Calculated properties

Experimentally, undoped TeO2 (α, P41212) has an optical gap of 3.75 eV. HSE06 hybrid DFT predicts that In substituting for Te in alpha-TeO2 [P41212] (1 in 8) (remark: doubtful: a missing or small moment may come from starting with too little spin, or none) has a calculated max. energy gap near EF of 3.481 eV and a calculated electronic gap between occupied and empty levels of 0.000 eV.
PET-MAD-S 1.6 (machine-learned potential) gives Ta incorporated on the Ca sublattice (Ta_Ca) in CaPd₂Ga₃ [P6/mmm] (substituted fraction x = 1/6) an energy of substitution of 3.04 eV.
PBEsol+DMFT gives MnAuAg(110) [I4mm] (film 4.7 angstroms in thickness) a largest local d moment surviving at long times in the paramagnet of 4.019 Bohr magnetons and a highest instantaneous on-site magnetic moment of the d electrons of 4.077 Bohr magnetons.
SOGGA gives Mg₄AuCu [I422] a near-Fermi-level density of states (DOS, window half-width ≈ 0.4 eV) of 0.356 states/eV per atom.
PET-OMat-S (machine-learned potential) gives Zr₃InB [Pm3̄m] a formation energy per atom of -0.43 eV/atom.
BLYP gives Au6CuInSn8 [P-3m1] (remark: doubtful) a near-Fermi-level density of states (DOS, window half-width ≈ 0.4 eV) of 0.354 states/eV per atom.
r2SCAN meta-GGA gives Ga₄Al₂AsSb₅ [C2] (remark: doubtful) a me* of 0.06 m₀.
DFT (PBEsol) gives Sb incorporated on the Ge sublattice (Sb_Ge) in CdGePAs [C2] (substituted fraction x = 1/10) (remark: doubtful) an energy of substitution of 1.06 eV.
DFT-LDA gives W₃Mo₂Ni(010) [Amm2] (film 9.7 angstroms in thickness) (remark: doubtful: it includes the strain energy of another functional's geometry) a γ_surf of 3.64 J/m^2.
PBEsol+DMFT gives Ru₂CoNi [Pmmm] a largest local d moment surviving at long times in the paramagnet of 0.529 Bohr magnetons, a highest instantaneous on-site magnetic moment of the d electrons of 1.575 Bohr magnetons and a m*/m_band of 1.560.
HSE06 hybrid DFT gives a neutral vacant La site (Va_La) in CaLaAgSe₃ [Cmcm] (36-atom cell, μi = μi(pure element)) (remark: doubtful: it includes the strain energy of another functional's geometry) a defect formation enthalpy ΔHf of 8.76 eV.
MN15-L gives MgLa₁₄Bi [P4/mmm] a near-Fermi-level density of states (DOS, window half-width ≈ 0.4 eV) of 1.426 states/eV per atom.
DFT (PBEsol) predicts that neutral Pb on the Br site (Pb_Br) (site 2 of 2) in Na₂PbMnBr₆ [R3] (30-atom cell, μi = μi(pure element)) has a defect formation enthalpy ΔHf of 3.88 eV.
As measured, PtO2 (P-3m1) has a band gap of 1.8 eV (nanostructure, quoted from Jin et al.). r2SCAN meta-GGA predicts that beta-platinum(IV) oxide(100) (film 13.4 angstroms in thickness) has a calculated bandgap energy of 0.00 eV.
r2SCAN meta-GGA predicts that Ta incorporated on the Ca sublattice (Ta_Ca) (16-fold site) in Ca₃Pt₂Ga₉ [C2/m] (substituted fraction x = 1/6) has an energy of substitution of 3.41 eV.
HSE06 hybrid DFT predicts that neutral Ca on the Ir site (Ca_Ir) in CaIr₄Zn₈ [I4/mmm] (26-atom cell, μi = μi(pure element)) (remark: doubtful: it includes the strain energy of another functional's geometry) has a defect formation enthalpy ΔHf of 2.49 eV.
MACE-MPA-0+D3(BJ) (machine-learned potential) gives La₃CuO₆ [P2/m] an isotropic shear modulus μ (Hill approximation) of 47.99 GPa, a Hill-averaged Young's modulus of 127.6 GPa, a ν (Hill average) of 0.330, a longitudinal sound speed in the polycrystalline material of 5.427 km s⁻¹, a transverse acoustic velocity vT in polycrystalline form of 2.734 km s⁻¹ and a Debye temperature from elastic constants of 370.9 K.
HISS gives BaCuCrAs₂(100) [I4̄m2] (film 6.1 angstroms in thickness) (remark: doubtful: the cells may differ in a second way, such as a distortion that only some of them made, so their differences needn't come from the stated change) a net magnetization of 0.60 μ_B/atom.
DFT (PBEsol) gives ZrTi5C6 [C2/m] a near-Fermi-level density of states (DOS, window half-width ≈ 0.4 eV) of 0.163 states/eV per atom.
DFT (PBEsol) predicts that the (001) facet of barium tungstate (BaWO₄) [P2₁/m] (film 7.3 angstroms in thickness) has a γ_surf of 0.31 J/m^2.
N12 gives a neutral Ni vacancy (14-fold site) in YFe4Ni8 [C2/m] (26-atom cell, from the pure elements) (remark: doubtful: it includes the strain energy of another functional's geometry) a defect formation enthalpy ΔHf of 2.12 eV.
DD-r²SCANH predicts that Ag₂GeS₃ [Cmc2₁] has a median energy of optical excitations of 6.194 eV.
DFT (PBEsol) predicts that Ag incorporated on the Mn sublattice (Ag_Mn) in full-Heusler MnCo₂Ge (substituted fraction x = 1/8) has an energy of substitution of 1.94 eV.
MACE-MPA-0 (machine-learned potential) predicts that WCo₅(101̄0) [P6̄2m] (film 11.3 angstroms in thickness) has a γ_surf of 2.95 J/m^2.